Simulation summary

DFT-PBE run on YCu2 (Imma) finished: volume = 18 Å3/atom; vs experiment: volume 18.07 Å³/atom (diffraction)